DFT results

Ra2ZrSe4 in I4/mmm, #139
functional: r²SCAN+rVV10
ΔHf: -2.02 eV atom⁻¹

BaTl2In2 in I4/mmm, #139
functional: r2SCAN
magnetic moment: 0.00 μ_B/atom

InGa2AsP2 in Imm2, #44
functional: HSE06
mean atomic volume: 22.8 Å3/atom

KAlSiO4 in P31c
functional: r²SCAN+rVV10
mean atomic volume: 14.2 Å3/atom
observed: volume 14.32 Å³/atom (diffraction)

SbI3 in Cc, #9
functional: r2SCAN
high-frequency dielectric constant: 7.17
observed: SbI3 (R-3): electronic permittivity 5.3 (in the basal plane)

Hg2Zn2(SO4)3 in C2/c, #15
functional: r2SCAN
ρ_calc: 5.29 g cm⁻³
energy relative to competing phases: 31 meV atom⁻¹
energy of cohesion: 3.81 eV atom⁻¹

ZrWRe2 in Fm-3m, #225
functional: r2SCAN
mean absorption cross section per unit volume of a small sphere in water at wavelengths from 700 to 1350 nm: 2.1 μm² per μm³
mean absorption cross section per unit volume of a small sphere in water at wavelengths from 400 to 700 nm: 9.0 μm² per μm³

ThSnCl8 in C2, #5
functional: r²SCAN+rVV10
ΔHf: -1.81 eV atom⁻¹